crystal, symmetry, system, functional, remark, result, experiment
monoclinic manganese indium fluoride MnInF5, C2/c, -, r2SCAN+U, without LO-TO splitting, highest Γ-point phonon frequency 580 1/cm, -
tetragonal zirconium tantalum vanadium oxide ZrTaVO6, P42nm, -, r2SCAN+U and HSE06, -, maximum polar LO phonon wavenumber 804 1/cm, -
cubic rubidium scandium chloride Rb3ScCl6, Fm-3m, conduction electrons, HSE06+SOC, -, Seebeck coefficient S at T = 900 K and doping concentration 1e+18 cm⁻³ -807 uV/K; Seebeck coefficient S at T = 900 K and doping concentration 1e+19 cm⁻³ -609 uV/K; Seebeck coefficient S at T = 900 K and doping concentration 1e+20 cm⁻³ -410 uV/K; Seebeck coefficient S at T = 900 K and doping concentration 1e+21 cm⁻³ -210 uV/K, -
rhombohedral indium chromium vanadium oxide In2CrVO6, R3, absolute temperature 600 K, r2SCAN+U, -, phonon frequency below which 50% of the heat is carried for a grain size of 100 nm 83 1/cm; phonon frequency below which 90% of the heat is carried for a grain size of 100 nm 245 1/cm, -
orthorhombic AgInSeS, I212121, free holes, HSE06+SOC, -, Seebeck coefficient S at T = 300 K and doping concentration 1e+18 cm⁻³ 471 uV/K; Seebeck coefficient S at T = 300 K and doping concentration 1e+19 cm⁻³ 283 uV/K; Seebeck coefficient S at T = 300 K and doping concentration 1e+20 cm⁻³ 142 uV/K; Seebeck coefficient S at T = 300 K and doping concentration 1e+21 cm⁻³ 60 uV/K, -
rhombohedral sodium erbium oxide NaErO2, R-3m, -, r2SCAN meta-GGA, -, average on-site force constant of Na 53 N/m; average on-site force constant of Er 270 N/m; average on-site force constant of O 152 N/m, -
Ca2MgMoO6, C2/m, -, r2SCAN meta-GGA, -, vibrational frequency with the highest IR intensity 321 1/cm; intensity of the strongest infrared line 1532 km/mol; total IR intensity 11327 km/mol; maximum polar LO phonon wavenumber 796 1/cm, -
monoclinic zirconium titanium selenide Zr2TiSe6, C2/m, -, r2SCAN+rVV10, -, theoretical smallest direct gap 0.31 eV, -
monoclinic Cu2HgSiTe3Se, Cm, absolute temperature 300 K, r2SCAN+rVV10, -, lattice thermal conductivity (k_L) 1.7 W/m·K; k_L (no isotope scattering) 1.7 W/m·K; lattice thermal conductivity at a grain size of 100 nm 1.0 W/m·K; lattice heat diffusivity 1.2 mm²/s; constant-volume volumetric heat capacity ρc_v 1.50 MJ/(m³ K); heat-capacity-weighted anharmonic phonon linewidth as a percentage of frequency 3.1, -
double perovskite La2NiMnO6, P21/c, -, r2SCAN+U, -, net spin moment 0.5 μ_B/atom, "saturation moment per atom 0.42 μB (polycrystal, magnetization at 5 K)"
tetragonal intermetallic ZrTa2Al4, I4/mmm, -, PBEsol+SOC, -, a-axis resistivity at 300 K 55 μΩ·cm; resistivity parallel to c at 300 K 40 μΩ·cm, -
Hf2ZrNiPd3As4, Pm, -, r2SCAN+SOC, "The undoped crystal's own electrons and holes change the coefficient by 10 μV/K or more up to 10²⁰ per cm³ at 300 K, up to 10²¹ at 600 K and up to 10²¹ at 900 K, and the second set's often at heavier doping and lower temperature too. Those values, of which some even have their sign reversed, hang on the overlap, and on giving electrons and holes the same relaxation time. r2SCAN can close a real gap. HSE06 gives these bands no gap", intrinsic electrical conductivity divided by the relaxation time at 300 K 19 ×10¹⁸ per Ω m s; intrinsic electrical conductivity divided by the relaxation time at 600 K 21 ×10¹⁸ per Ω m s; intrinsic electrical conductivity divided by the relaxation time at 900 K 24 ×10¹⁸ per Ω m s, -